Relaxed structures from a DFT study of interstitial Pd in ZrSiO4 (I41/amd)

They can include metastable forms and reference structures, such as a clean host or a free molecule. Learned potentials proposed many of the starting structures, and made any amorphous part.

A periodic cell (O168PdSi42Zr42, charge -2), relaxed in r2SCAN:
253
Lattice="-13.2452 0 5.988 -6.6226 -13.2452 0 3.3113 3.3113 14.9701" pbc="T T T"
O -4.508 -8.244 0.33
Si -3.31 -4.941 0.751
O -8.031 -12.331 1.06
O -6.648 -10.288 1.227
O -3.297 -6.164 1.822
O -3.325 -3.733 1.833
O -10.19 -12.821 1.896
Si -6.779 -11.681 2.162
Si -6.619 -4.967 2.245
Zr -3.359 -1.602 2.265
O -7.837 -8.238 2.678
O -5.383 -8.238 2.692
O -5.432 -1.692 2.683
O -1.224 -1.676 2.668
O -7.838 -4.964 3.318
O -5.4 -4.958 3.32
O -7.847 -11.579 3.433
O -12.043 -11.542 3.361
O -5.449 -11.416 3.394
Zr -9.936 -11.595 3.742
Si -6.615 -8.257 3.746
Zr -9.926 -4.986 3.733
Zr -3.306 -4.945 3.739
Si -6.645 -1.659 3.754
O -9.91 -2.888 4.149
O -9.939 -9.497 4.174
O -9.933 -7.059 4.171
O -3.292 -7.031 4.18
O -3.317 -2.873 4.184
O -3.316 -0.438 4.202
O -13.236 -9.486 4.823
O -6.64 -9.447 4.849
O -13.232 -7.057 4.81
O -6.613 -7.032 4.818
O -6.638 -2.875 4.826
O 0.036 -0.457 4.799
O -6.618 -0.436 4.821
Zr -13.216 -11.58 5.235
Zr -6.617 -11.569 5.204
Si -9.932 -8.278 5.241
Zr -13.241 -4.986 5.236
Zr -6.613 -4.964 5.243
Si -9.921 -1.687 5.24
Si -3.309 -1.661 5.259
O -17.662 -11.397 5.612
O -11.151 -11.587 5.688
O -8.711 -11.589 5.699
O -15.26 -11.532 5.653
O -11.145 -4.97 5.668
O -8.705 -4.977 5.665
O -4.524 -4.956 5.672
O -2.086 -4.96 5.671
O -15.32 -8.259 6.31
O -11.15 -8.281 6.318
O -8.716 -8.268 6.318
O -4.513 -8.256 6.32
O -11.134 -1.799 6.312
O -8.7 -1.669 6.313
O -4.53 -1.665 6.328
O -2.092 -1.653 6.331
Si -16.468 -11.489 6.721
Zr -13.238 -8.29 6.743
Zr -6.614 -8.274 6.733
Si -9.922 -4.982 6.737
Si -3.304 -4.961 6.743
Zr -13.427 -1.746 6.689
Zr -6.616 -1.647 6.744
Si -9.929 -11.591 6.753
O -13.239 -3.808 7.139
O -13.235 -10.365 7.177
O -6.623 -10.359 7.167
O -13.233 -6.218 7.171
O -6.611 -6.178 7.162
O -6.613 -3.74 7.167
Pd -11.991 0.135 7.202
O -6.617 0.436 7.179
O 0.003 0.428 7.161
O -9.938 -10.369 7.826
O -16.511 -10.313 7.831
O -9.935 -6.199 7.811
O -3.299 -6.179 7.815
O -9.883 -3.777 7.826
O -3.301 -3.745 7.818
O -3.321 0.434 7.826
O -9.767 0.5 7.789
Si -13.253 -11.586 8.248
Si -6.629 -11.591 8.22
Zr -9.923 -8.283 8.239
Zr -3.284 -8.276 8.242
Zr -16.552 -8.244 8.247
Si -13.233 -4.996 8.24
Si -6.608 -4.962 8.235
Zr -9.914 -1.708 8.246
Zr -3.301 -1.654 8.245
O -7.832 -8.267 8.644
O -14.454 -8.267 8.669
O -12.013 -8.281 8.672
O -5.384 -8.272 8.655
O -11.959 -1.9 8.746
O -7.827 -1.659 8.662
O -5.392 -1.651 8.668
O -1.213 -1.654 8.662
O -14.462 -11.562 9.329
O -12.024 -11.586 9.312
O -14.456 -4.973 9.306
O -12.015 -4.98 9.313
O -7.829 -4.966 9.304
O -5.387 -4.957 9.303
O -1.227 1.645 9.298
O 1.217 1.656 9.288
Zr -9.94 -11.587 9.738
Zr -16.624 -11.548 9.738
Si -13.236 -8.272 9.742
Si -6.612 -8.275 9.717
Zr -9.922 -4.97 9.738
Zr -3.299 -4.976 9.741
Si -13.23 -1.686 9.72
Si -6.611 -1.646 9.736
Si 0.01 -1.649 9.727
O -9.957 -0.433 10.132
O -16.533 -9.469 10.175
O -9.919 -9.495 10.165
O -9.917 -7.058 10.163
O -3.268 -7.065 10.151
O -9.866 -2.88 10.169
O -3.307 -2.874 10.161
O -3.308 -0.435 10.163
O -13.233 -9.488 10.816
O -6.643 -9.507 10.765
O -13.234 -7.051 10.81
O -6.628 -7.044 10.772
O -13.303 -2.886 10.828
O -6.615 -2.861 10.808
O -6.616 -0.424 10.802
O 0.006 -0.43 10.797
Zr -13.26 -11.576 11.224
Si -16.535 -8.251 11.242
Si -9.929 -8.276 11.239
Si -3.281 -8.296 11.226
Zr -13.244 -4.962 11.238
Zr -6.627 -4.95 11.221
Si -3.308 -1.655 11.233
Si -9.925 -1.643 11.219
Zr -0.013 1.675 11.211
O -8.729 -4.941 11.628
O -2.079 -4.948 11.643
O 2.073 1.632 11.61
O -17.772 -11.595 11.674
O -15.34 -11.59 11.655
O -11.155 -4.968 11.663
O -4.523 -4.978 11.658
O -4.543 1.662 11.652
O -2.107 1.659 11.656
O -4.547 -8.325 12.209
O -15.316 -8.257 12.315
O -11.144 -8.273 12.304
O -8.714 -8.274 12.316
O -11.143 -1.673 12.293
O -8.71 -1.62 12.298
O -4.531 -1.648 12.299
O -2.086 -1.649 12.3
Zr -13.207 -8.272 12.745
Zr -6.615 -8.22 12.709
Si -9.925 -4.969 12.725
Si -3.294 -4.961 12.726
Zr -13.24 -1.645 12.711
Zr -6.618 -1.639 12.728
Zr 0.001 -1.642 12.72
Si -9.928 1.654 12.732
Si -3.329 1.659 12.729
O -6.623 -10.362 13.134
O -6.762 -6.09 13.055
O -0.043 0.443 13.132
O -13.253 -10.365 13.16
O -13.235 -6.178 13.155
O -13.232 -3.74 13.16
O -6.616 -3.7 13.16
O -6.634 0.445 13.154
O -16.545 -10.367 13.795
O -9.953 -10.368 13.801
O -9.904 -6.187 13.799
O -3.243 -6.163 13.8
O -9.917 -3.748 13.796
O -3.305 -3.724 13.778
O -9.928 0.435 13.805
O -3.342 0.434 13.793
Si -13.231 -4.961 14.227
Si -6.631 -4.949 14.203
Zr -9.928 -1.656 14.22
Zr -3.31 -1.657 14.228
Si -6.637 1.66 14.228
Si -0.09 1.665 14.2
Zr -9.808 -8.289 14.259
Zr -3.416 -8.269 14.306
O -5.485 -7.784 14.357
O -14.425 -8.274 14.646
O -12.015 -1.654 14.644
O -7.841 -1.654 14.65
O -5.402 -1.64 14.65
O -1.218 -1.636 14.649
O -7.725 -8.378 14.689
O -11.975 -8.276 14.657
O -14.451 -4.96 15.296
O -12.008 -4.965 15.295
O -7.831 -4.967 15.3
O -5.4 -4.958 15.261
O -1.304 1.647 15.267
O 1.091 1.621 15.306
O -7.854 1.65 15.304
O -5.422 1.654 15.302
Si -6.322 -8.353 15.73
Si -13.202 -8.28 15.72
Zr -9.913 -4.972 15.72
Zr -3.297 -4.992 15.713
Si -6.621 -1.661 15.723
Zr -9.947 1.659 15.715
Zr -3.343 1.658 15.728
O -16.512 -9.504 16.117
O -9.887 -7.061 16.145
O -9.922 -2.878 16.139
O -3.302 -2.867 16.139
O -9.926 -0.44 16.145
O -3.324 -0.432 16.148
O -9.92 -9.504 16.166
O -13.231 -9.503 16.79
O -13.228 -7.052 16.787
O -6.518 -7.09 16.807
O -13.236 -2.869 16.787
O -6.613 -2.883 16.79
O -6.631 -0.438 16.791
Si -9.917 -8.275 17.226
Zr -13.23 -4.96 17.216
Zr -6.596 -5.019 17.203
Si -9.929 -1.661 17.214
Zr -6.644 1.664 17.228
O -11.132 -4.96 17.634
O -8.696 -4.972 17.64
O -8.734 1.671 17.663
O -4.555 1.665 17.656
O -15.318 -8.307 18.287
O -11.153 -8.275 18.275
O -11.154 -1.673 18.279
O -8.711 -1.663 18.288
Zr -13.251 -8.253 18.718
Si -9.915 -4.967 18.71
Si -9.983 1.657 18.704
O -13.202 -6.139 19.11
O -13.238 -3.72 19.139
O -6.638 2.876 19.174
O -9.989 0.403 19.74
O -10.096 2.855 19.781
Si -13.23 -4.942 20.209
O -12.025 -1.639 20.633

A periodic cell (O168PdSi42Zr42, charge -4), relaxed in r2SCAN:
253
Lattice="-13.2452 0 5.988 -6.6226 -13.2452 0 3.3113 3.3113 14.9701" pbc="T T T"
O -4.52 -8.225 0.309
Si -3.318 -4.96 0.752
O -7.887 -12.403 1.058
O -6.624 -10.295 1.216
O -3.307 -6.176 1.826
O -3.324 -3.744 1.823
O -10.113 -12.837 1.875
Si -6.687 -11.678 2.185
Si -6.623 -4.964 2.242
Zr -3.343 -1.618 2.252
O -7.841 -8.232 2.678
O -5.402 -8.224 2.69
O -5.424 -1.7 2.663
O -1.222 -1.65 2.672
O -12.02 -11.548 3.335
O -7.842 -4.963 3.315
O -5.405 -4.95 3.316
O -7.844 -11.612 3.414
O -5.517 -11.278 3.462
Zr -9.921 -11.597 3.741
Zr -9.931 -4.978 3.736
Zr -3.308 -4.965 3.731
Si -6.641 -1.667 3.731
Si -6.625 -8.243 3.752
O -9.896 -2.891 4.145
O -9.929 -9.488 4.164
O -9.938 -7.056 4.177
O -3.295 -7.025 4.196
O -3.298 -2.883 4.169
O -3.325 -0.447 4.196
O -13.242 -9.488 4.82
O -13.237 -7.054 4.811
O -6.617 -7.011 4.818
O -6.64 -2.877 4.809
O -6.613 -0.444 4.785
O 0.045 -0.447 4.804
O -6.693 -9.409 4.879
Zr -13.261 -11.596 5.24
Zr -6.62 -11.542 5.211
Si -9.946 -8.278 5.243
Zr -13.252 -4.98 5.247
Zr -6.619 -4.95 5.249
Si -9.959 -1.682 5.24
Si -3.3 -1.673 5.246
O -17.662 -11.276 5.52
O -15.336 -11.62 5.572
O -11.161 -11.546 5.647
O -8.728 -11.578 5.709
O -11.153 -4.973 5.668
O -8.714 -4.973 5.669
O -4.526 -4.953 5.669
O -2.083 -4.952 5.671
O -11.169 -8.295 6.314
O -8.739 -8.263 6.332
O -15.326 -8.234 6.312
O -4.521 -8.25 6.329
O -11.191 -1.876 6.269
O -4.516 -1.705 6.315
O -2.082 -1.652 6.318
O -8.719 -1.65 6.303
Si -9.972 -11.584 6.737
Zr -6.626 -8.268 6.743
Si -9.934 -4.975 6.74
Si -3.304 -4.96 6.737
Zr -13.353 -1.686 6.726
Zr -6.6 -1.613 6.724
Si -16.496 -11.68 6.8
Zr -13.264 -8.344 6.76
O -13.272 -3.792 7.136
O -6.448 0.409 7.107
O -13.414 -10.42 7.157
O -6.643 -10.349 7.185
O -13.243 -6.217 7.171
O -6.621 -6.175 7.169
O -6.606 -3.74 7.155
O -0.021 0.428 7.182
Pd -11.596 0.16 7.479
O -10 -10.37 7.825
O -16.553 -10.296 7.769
O -9.945 -6.198 7.811
O -3.298 -6.18 7.806
O -9.902 -3.779 7.833
O -3.293 -3.747 7.816
O -3.353 0.429 7.8
O -15.296 -12.406 7.932
Si -13.63 -11.689 8.23
Si -6.679 -11.585 8.236
Zr -16.564 -8.304 8.246
Zr -9.939 -8.281 8.241
Zr -3.284 -8.286 8.231
Si -13.243 -4.988 8.231
Si -6.61 -4.95 8.233
Zr -9.834 -1.673 8.236
Zr -3.297 -1.65 8.233
O -7.763 -1.695 8.647
O -14.459 -8.27 8.7
O -12.026 -8.288 8.662
O -7.844 -8.261 8.653
O -5.392 -8.264 8.662
O -11.995 -1.869 8.695
O -5.35 -1.668 8.682
O -1.212 -1.651 8.66
O -12.19 -11.685 9.262
O -14.46 -4.961 9.306
O -12.022 -4.964 9.306
O -7.83 -4.954 9.305
O -5.387 -4.951 9.299
O -1.288 1.654 9.296
O 1.171 1.661 9.311
Zr -16.608 -11.564 9.63
O -14.456 -11.133 9.584
Zr -10.088 -11.593 9.697
Si -6.619 -8.269 9.724
Zr -9.928 -4.957 9.732
Zr -3.295 -4.971 9.731
Si -13.228 -1.671 9.722
Si -6.574 -1.648 9.742
Si 0.009 -1.645 9.725
Si -13.229 -8.263 9.758
O -3.272 -7.058 10.136
O -9.894 -0.433 10.11
O -16.602 -9.462 10.167
O -9.951 -9.492 10.166
O -9.919 -7.055 10.165
O -9.875 -2.879 10.18
O -3.291 -2.872 10.162
O -3.315 -0.43 10.151
O -6.654 -9.501 10.768
O -13.232 -7.014 10.799
O -6.629 -7.033 10.773
O -13.287 -2.875 10.823
O -6.592 -2.864 10.815
O -6.647 -0.428 10.807
O 0.005 -0.427 10.794
O -13.111 -9.409 10.899
Zr -13.289 -11.529 11.228
Si -16.549 -8.261 11.238
Si -9.919 -8.273 11.245
Si -3.288 -8.29 11.212
Zr -13.244 -4.95 11.234
Zr -6.623 -4.948 11.224
Si -9.913 -1.628 11.213
Si -3.308 -1.646 11.225
Zr -0.05 1.683 11.208
O -4.519 -4.971 11.648
O -8.723 -4.937 11.632
O -2.078 -4.945 11.638
O -4.554 1.668 11.635
O 2.064 1.682 11.64
O -17.793 -11.625 11.681
O -11.151 -4.96 11.663
O -2.119 1.658 11.651
O -15.323 -11.651 11.76
O -4.552 -8.328 12.185
O -15.319 -8.279 12.306
O -8.69 -8.276 12.31
O -11.11 -8.235 12.338
O -11.139 -1.643 12.283
O -8.712 -1.623 12.311
O -4.53 -1.64 12.292
O -2.089 -1.636 12.295
Zr -6.582 -8.226 12.727
Si -9.922 -4.961 12.725
Si -3.293 -4.953 12.72
Zr -13.233 -1.625 12.709
Zr -6.622 -1.623 12.725
Zr -0.001 -1.638 12.718
Si -9.961 1.636 12.739
Si -3.338 1.663 12.713
Zr -13.187 -8.259 12.757
O -6.617 -10.368 13.138
O -6.732 -6.094 13.067
O -0.043 0.439 13.131
O -13.244 -10.352 13.189
O -13.232 -6.162 13.153
O -13.227 -3.724 13.158
O -6.619 -3.699 13.163
O -6.612 0.43 13.188
O -16.593 -10.376 13.806
O -9.955 -10.366 13.792
O -9.887 -6.177 13.801
O -3.254 -6.152 13.792
O -9.919 -3.74 13.795
O -3.31 -3.713 13.767
O -9.985 0.432 13.843
O -3.355 0.441 13.785
Si -13.227 -4.945 14.224
Si -6.622 -4.945 14.207
Zr -3.316 -1.652 14.224
Zr -9.929 -1.645 14.224
Si -6.645 1.659 14.238
Si -0.061 1.658 14.203
Zr -9.781 -8.285 14.255
Zr -3.261 -8.26 14.326
O -5.411 -7.831 14.369
O -14.423 -8.262 14.643
O -12.014 -1.656 14.644
O -1.227 -1.639 14.648
O -7.678 -8.372 14.69
O -11.965 -8.262 14.665
O -7.847 -1.655 14.657
O -5.404 -1.651 14.652
O -12.002 -4.953 15.289
O -7.825 -4.969 15.301
O -5.393 -4.952 15.265
O -14.449 -4.947 15.289
O -7.871 1.646 15.305
O -1.284 1.64 15.265
O 1.13 1.615 15.298
O -5.426 1.657 15.311
Si -6.239 -8.377 15.725
Si -13.199 -8.273 15.722
Zr -9.908 -4.967 15.721
Zr -3.29 -4.993 15.712
Si -6.622 -1.665 15.725
Zr -9.973 1.664 15.723
Zr -3.341 1.662 15.715
O -16.513 -9.497 16.102
O -9.898 -9.502 16.149
O -9.866 -7.055 16.133
O -9.917 -2.872 16.144
O -3.309 -2.863 16.135
O -3.326 -0.431 16.141
O -9.941 -0.436 16.16
O -13.236 -9.507 16.773
O -6.454 -7.106 16.797
O -13.229 -7.035 16.773
O -13.234 -2.864 16.784
O -6.617 -2.887 16.793
O -6.635 -0.441 16.791
Si -9.898 -8.273 17.215
Zr -13.221 -4.958 17.217
Zr -6.589 -5.028 17.202
Si -9.932 -1.658 17.222
Zr -6.651 1.673 17.23
O -8.688 -4.976 17.643
O -11.116 -4.948 17.622
O -4.55 1.661 17.635
O -8.748 1.663 17.66
O -11.142 -8.267 18.244
O -15.326 -8.305 18.261
O -11.158 -1.672 18.284
O -8.714 -1.657 18.294
Zr -13.25 -8.237 18.743
Si -9.911 -4.964 18.715
Si -9.978 1.673 18.725
O -13.158 -6.1 19.079
O -13.244 -3.703 19.138
O -6.677 2.855 19.143
O -10.013 0.417 19.755
O -9.99 2.87 19.829
Si -13.229 -4.934 20.206
O -12.038 -1.652 20.629

A periodic cell (O168PdSi42Zr42, charge -3, atomic moments summing to 0.8 μB), relaxed in r2SCAN:
253
Lattice="-13.2452 0 5.988 -6.6226 -13.2452 0 3.3113 3.3113 14.9701" pbc="T T T"
O -4.548 -8.232 0.3
Si -3.317 -4.968 0.75
O -6.868 -12.685 1.197
O -6.667 -10.277 1.169
O -9.961 -12.789 1.818
O -3.316 -6.179 1.828
O -3.317 -3.74 1.81
Si -6.62 -4.947 2.246
Zr -3.3 -1.642 2.219
Si -6.727 -11.462 2.271
O -7.855 -8.244 2.682
O -5.424 -8.23 2.671
O -5.399 -1.657 2.65
O -1.238 -1.668 2.688
O -12.04 -11.577 3.301
O -7.838 -4.966 3.316
O -5.4 -4.949 3.314
O -7.929 -11.491 3.352
O -5.534 -11.392 3.384
Zr -9.93 -4.965 3.738
Zr -3.307 -4.969 3.734
Si -6.616 -1.655 3.724
Zr -9.972 -11.581 3.753
Si -6.633 -8.243 3.752
O -9.817 -2.896 4.104
O -9.948 -9.485 4.159
O -9.937 -7.06 4.175
O -3.314 -7.032 4.197
O -3.296 -2.88 4.157
O -3.318 -0.434 4.167
O -13.246 -9.499 4.807
O -13.248 -7.059 4.817
O -6.627 -7.023 4.824
O -6.609 -2.873 4.795
O -6.605 -0.434 4.783
O 0.005 -0.431 4.789
O -6.662 -9.439 4.853
Zr -13.263 -11.599 5.245
Zr -6.626 -11.559 5.24
Si -9.953 -8.281 5.245
Zr -6.62 -4.943 5.248
Si -9.933 -1.725 5.247
Si -3.293 -1.663 5.226
Zr -13.247 -4.974 5.257
O -15.354 -11.599 5.555
O -11.15 -11.544 5.629
O -17.745 -11.382 5.572
O -8.725 -11.588 5.692
O -11.145 -5.019 5.652
O -8.712 -4.978 5.673
O -4.531 -4.959 5.668
O -2.089 -4.96 5.672
O -11.132 -2.113 6.227
O -11.173 -8.302 6.314
O -8.736 -8.286 6.322
O -4.542 -8.259 6.33
O -15.341 -8.24 6.307
O -8.679 -1.666 6.296
O -4.503 -1.699 6.303
O -2.077 -1.647 6.304
Si -9.965 -11.593 6.732
Zr -6.64 -8.268 6.743
Si -9.94 -5.012 6.736
Si -3.311 -4.968 6.736
Zr -13.226 -1.697 6.731
Zr -6.583 -1.605 6.723
Si -16.436 -11.703 6.824
Zr -13.272 -8.339 6.754
O -13.371 -10.413 7.147
O -13.252 -3.826 7.136
O -6.384 0.419 7.096
O -6.647 -10.359 7.175
O -13.249 -6.243 7.183
O -6.632 -6.182 7.173
O -6.608 -3.745 7.155
O -0.021 0.435 7.173
O -16.546 -10.29 7.746
Pd -11.267 0.115 7.698
O -9.991 -10.384 7.818
O -9.945 -6.239 7.801
O -3.312 -6.188 7.807
O -3.298 -3.753 7.814
O -3.339 0.424 7.791
O -15.179 -12.34 7.925
O -9.909 -3.843 7.856
Si -13.572 -11.673 8.229
Si -6.674 -11.587 8.241
Zr -16.57 -8.311 8.243
Zr -9.957 -8.3 8.241
Zr -3.323 -8.29 8.23
Si -13.244 -5.008 8.234
Si -6.621 -4.954 8.234
Zr -9.801 -1.754 8.241
Zr -3.29 -1.655 8.223
O -7.736 -1.694 8.641
O -14.472 -8.286 8.702
O -12.037 -8.3 8.668
O -7.861 -8.277 8.669
O -5.419 -8.268 8.661
O -12.027 -1.841 8.714
O -5.33 -1.673 8.689
O -1.21 -1.653 8.657
O -12.157 -11.692 9.267
O -14.463 -4.965 9.31
O -12.03 -4.989 9.32
O -7.833 -4.973 9.318
O -5.398 -4.956 9.303
O -1.278 1.658 9.302
O 1.172 1.661 9.316
Zr -16.488 -11.588 9.624
O -14.4 -11.106 9.601
Zr -10.075 -11.605 9.7
Si -6.636 -8.271 9.734
Zr -9.936 -4.987 9.738
Zr -3.309 -4.965 9.728
Si -13.261 -1.688 9.739
Si -6.558 -1.654 9.745
Si 0.007 -1.652 9.729
Si -13.241 -8.274 9.759
O -3.335 -7.053 10.147
O -9.815 -0.457 10.143
O -3.3 -0.434 10.149
O -16.634 -9.472 10.154
O -9.971 -9.509 10.169
O -9.942 -7.072 10.162
O -9.877 -2.918 10.207
O -3.282 -2.877 10.163
O -6.635 -9.489 10.801
O -13.26 -7.025 10.804
O -6.624 -7.049 10.804
O -13.289 -2.878 10.846
O -6.593 -2.875 10.816
O -6.637 -0.437 10.815
O 0.004 -0.432 10.799
O -13.108 -9.41 10.912
Zr -13.269 -11.536 11.248
Si -16.575 -8.274 11.23
Si -9.941 -8.286 11.238
Si -3.332 -8.274 11.22
Zr -13.25 -4.961 11.236
Zr -6.625 -4.96 11.231
Si -9.9 -1.652 11.224
Si -3.301 -1.649 11.223
Zr -0.042 1.666 11.216
O -4.535 -4.951 11.642
O -2.097 -4.959 11.648
O -4.543 1.656 11.64
O 2.067 1.692 11.649
O -17.804 -11.616 11.665
O -11.156 -4.971 11.664
O -8.711 -4.985 11.665
O -2.109 1.654 11.653
O -15.317 -11.651 11.769
O -15.347 -8.294 12.302
O -8.712 -8.282 12.296
O -4.544 -8.271 12.294
O -11.138 -8.234 12.336
O -8.708 -1.662 12.334
O -11.142 -1.64 12.279
O -4.524 -1.644 12.291
O -2.087 -1.636 12.3
Zr -13.242 -8.263 12.746
Zr -6.617 -8.27 12.734
Si -9.935 -4.963 12.73
Si -3.318 -4.949 12.716
Zr -13.232 -1.638 12.717
Zr -6.622 -1.634 12.727
Zr 0.005 -1.644 12.725
Si -9.97 1.636 12.732
Si -3.327 1.663 12.714
O -6.657 -10.36 13.136
O -6.629 -6.168 13.147
O -6.626 -3.734 13.149
O -0.015 0.447 13.145
O -13.241 -10.354 13.191
O -13.25 -6.172 13.159
O -13.236 -3.732 13.167
O -6.605 0.422 13.195
O -16.606 -10.378 13.808
O -9.964 -10.36 13.785
O -9.931 -6.176 13.807
O -3.34 -6.16 13.784
O -9.94 -3.742 13.797
O -3.32 -3.719 13.777
O -9.995 0.431 13.836
O -3.339 0.446 13.791
Zr -9.938 -8.269 14.224
Zr -3.256 -8.253 14.226
Si -13.244 -4.954 14.23
Si -6.625 -4.951 14.222
Zr -9.932 -1.646 14.225
Zr -3.313 -1.635 14.217
Si -6.641 1.657 14.241
Si -0.023 1.671 14.216
O -7.856 -8.269 14.644
O -5.429 -8.234 14.616
O -12.019 -1.657 14.645
O -5.401 -1.666 14.647
O -1.229 -1.643 14.649
O -14.48 -8.274 14.658
O -12.035 -8.265 14.666
O -7.846 -1.663 14.656
O -14.466 -4.96 15.296
O -12.023 -4.96 15.298
O -7.847 -4.951 15.291
O -5.409 -4.937 15.294
O -7.872 1.655 15.299
O -5.421 1.665 15.313
O -1.259 1.661 15.27
O 1.17 1.702 15.298
Si -13.261 -8.277 15.736
Si -6.626 -8.263 15.71
Zr -9.933 -4.959 15.723
Zr -3.309 -4.929 15.707
Si -6.621 -1.657 15.718
Zr -9.967 1.656 15.725
Zr -3.329 1.672 15.715
O -16.582 -9.493 16.135
O -9.935 -9.484 16.128
O -9.936 -7.046 16.138
O -9.927 -2.871 16.144
O -3.315 -2.846 16.135
O -3.32 -0.419 16.142
O -9.948 -0.436 16.155
O -13.268 -9.504 16.794
O -13.263 -7.043 16.785
O -6.639 -7.037 16.775
O -13.245 -2.871 16.787
O -6.62 -2.872 16.795
O -6.628 -0.434 16.774
Si -9.951 -8.269 17.209
Zr -13.242 -4.965 17.224
Zr -6.622 -4.964 17.221
Si -9.934 -1.655 17.223
Zr -6.637 1.661 17.232
O -11.145 -4.951 17.634
O -8.715 -4.958 17.64
O -8.738 1.631 17.638
O -4.524 1.679 17.625
O -15.353 -8.272 18.256
O -11.173 -8.277 18.256
O -11.16 -1.676 18.283
O -8.71 -1.652 18.286
Si -9.933 -4.962 18.718
Si -9.957 1.661 18.717
Zr -13.271 -8.267 18.755
O -13.213 -6.133 19.101
O -13.257 -3.721 19.134
O -6.69 2.835 19.163
O -10.016 0.41 19.745
O -9.898 2.886 19.783
Si -13.248 -4.946 20.208
O -12.04 -1.668 20.627
